DFT results

We ran GGA-PBE on Al3Sb2As [I-4m2] (remark: doubtful) and found that its mean electronic relative permittivity is 12.01.
We ran LDA on ordered Mg0.25Cd0.25Zn0.5O [Pmm2] (-2% biaxial strain in the (100) plane) (remark: doubtful) and found that its mean electronic relative permittivity is 5.150 and its long-wavelength refractive index (mean over directions) is 2.269.
We ran GGA-PBEsol on CoVSi [F-43m] (remark: doubtful) and found that its mean electronic relative permittivity is 27.98 and its long-wavelength refractive index (mean over directions) is 5.289.
We ran r²SCAN on MgGeN2 [R-3m] (+2% biaxial strain in the (0001) plane, other dimensions held) and found that its mean electronic relative permittivity is 6.050, its long-wavelength refractive index (mean over directions) is 2.460 and its birefringence (extraordinary less ordinary index) is -0.240.
When CdZnSn2O6 [R3] is calculated with GGA-PBE, the mean electronic relative permittivity is 4.740, the long-wavelength refractive index (mean over directions) is 2.177 and the lowest optical phonon at the zone centre (negative if imaginary) is 98.71 cm⁻¹.
We ran GGA-PBEsol on zinc-blende ZnS [F-43m] and found that its mean electronic relative permittivity is 6.064, its long-wavelength refractive index (mean over directions) is 2.462 and its birefringence (extraordinary less ordinary index) is 0.000. In the lab, it shows an electronic permittivity of 5.13 and a refractive index of 2.37 (sphalerite, at 589 nm, mineral). In the lab, ZnS (wurtzite, P63mc) shows a size of the birefringence of 0.004 (single crystal, at 1400 nm).
When Al2PCl2Br [P2/m] (+1.5% shear strain between [001] and [010]) is calculated with PBE+D3(BJ), the mean electronic relative permittivity is 3.856.
When 2H-WSe2 [P63/mmc] (+3.6% biaxial strain in the (0001) plane, other dimensions held) is calculated with PBE+D3(BJ) (remark: doubtful), the mean electronic relative permittivity is 13.27 and the long-wavelength refractive index (mean over directions) is 3.643. In experiments on unstrained WSe2 (P63/mmc), the refractive index is 4.5.
When ordered K0.5Li0.5TaO3 [R3m] is calculated with GGA-PBE, the mean electronic relative permittivity is 4.853, the long-wavelength refractive index (mean over directions) is 2.203 and the birefringence (extraordinary less ordinary index) is -0.064.
When cubic CdRbF3 (+0.75% shear strain between [001] and [110]) is calculated with GGA-PBE, the mean electronic relative permittivity is 2.427 and the long-wavelength refractive index (mean over directions) is 1.558.
When AlBN2 [P-4m2] is calculated with GGA-PBE, the mean electronic relative permittivity is 4.762, the long-wavelength refractive index (mean over directions) is 2.182 and the birefringence (extraordinary less ordinary index) is 0.007.
When Zn3SSeTe [Imm2] is calculated with GGA-PBEsol (remark: doubtful), the mean electronic relative permittivity is 7.691 and the long-wavelength refractive index (mean over directions) is 2.773.